First-principles data

Formula, Space group, System, Method, Remark, Result, observed
rock-salt indium monotelluride, -, -, SCAN, -, mean atomic volume 29.9 Å³/atom, volume 29.22 Å³/atom (diffraction)
Eu3Sb4S9, #62, -, DFT-PBE, -, a-axis length 16.370 Å; lattice constant b 4.049 Å; unit cell dimension c 24.078 Å, "a = 16.495, b = 4.031, c = 23.843 Å (diffraction, on the paper's own axes)"
ScCu2, I4/mmm, -, "PET-OMat (a learned potential that was trained on PBE), at its own relaxed structure and not DFT's", -, heat of formation -0.26 eV per atom, -
nickel orthotellurate (Ni3TeO6), #146, DFT+U geometry obtained with the r2SCAN functional, HISS, -, calculated band gap E_g 4.42 eV, "optical gap 2.6 eV (roughly, the onset of strong interband transitions, at 4.2 and 300 K, from optical transmittance, on a single crystal)"
zinc chromite (ZnCr2O4), #227, -, DFT-r2SCAN, -, calculated minimum direct band gap 2.63 eV, -
zircon-type yttrium orthovanadate, -, -, DFT-PBEsol, -, unit cell dimension c 6.240 Å, "a = 7.105, c = 6.29 Å (wakefieldite)"
MnPd, Pm-3m, -, rev-vdW-DF2, -, heat of formation -0.28 eV per atom, -
demicheleite-(Br) (bismuth sulfobromide), -, -, DFT-r2SCAN, -, heat of formation -0.64 eV per atom, "formation enthalpy -168 kJ/mol (give or take 0.02, at 298 K, from decomposition pressures)"
BaNd2CuO5, P4/mbm, -, r2SCANh, -, mean atomic volume 14.5 Å³/atom, volume 14.49 Å³/atom (diffraction)
CaB3O3(OH)5·4H2O, #14, -, vdW-DF2, -, calculated minimum direct band gap 4.55 eV, -
orthorhombic copper germanate, -, -, r2SCANh, -, spin moment per Cu atom 0.74 Bohr magnetons, -
Rb2TeI6, Fm-3m, -, rVV10, -, mean atomic volume 43.9 Å³/atom, -
KAg2SbS3, #2, -, B3LYP, -, mean atomic volume 27.6 Å³/atom, "volume 24.70 Å³/atom (293 K, diffraction)"
TiNiSb, F-43m, -, r2SCAN+D4, -, a-axis length 5.894 Å, a = 5.872 Å (diffraction)
B1 potassium fluoride, -, structure from r2SCAN relaxation, DFT-HSE06, -, calculated band gap E_g 8.26 eV, band gap 10.8 eV
CeRhIn5, #123, -, AM05, -, mean atomic volume 22.7 Å³/atom, -
Ca3Al2Si3O12 garnet, -, -, BLYP, -, elastic tensor component C33 277 GPa; elastic tensor component C44 92.8 GPa; elastic tensor component C66 92.8 GPa, "C44 104.6 GPa (grossular, garnet, single crystal, 298 K, 99 mol% grossular)"
rutile ZnF2, P42/mnm, -, r2SCAN+D4, the highest polar mode's, ν_TO(Γ) 395 cm-1, -
matlockite-type lead fluorobromide, -, -, HSEsol, -, mean atomic volume 21.6 Å³/atom, volume 22.10 Å³/atom (diffraction)
Ba2BiInSe5, Cmc21, on the r2SCAN+rVV10 structure, G0W0@r2SCAN, -, calculated band gap E_g 2.08 eV, "optical gap 1.4 eV (powder, 298 K, diffuse reflectance)"
indium fluoride (InF3), #167, -, RPBE, -, calculated band gap E_g 3.82 eV, band gap 8.2 eV
chalcopyrite copper indium telluride, -, -, vdW-DF2, -, mean atomic volume 34.5 Å³/atom, volume 29.33 Å³/atom (diffraction)
titanium(III) oxychloride (TiOCl), #59, -, PBE+D3, -, heat of formation -2.37 eV per atom, formation enthalpy -2.663 eV/atom (298 K)
K2Ce(PO4)2, #141, -, optB88-vdW, -, mean atomic volume 16.2 Å³/atom, volume 15.86 Å³/atom (diffraction)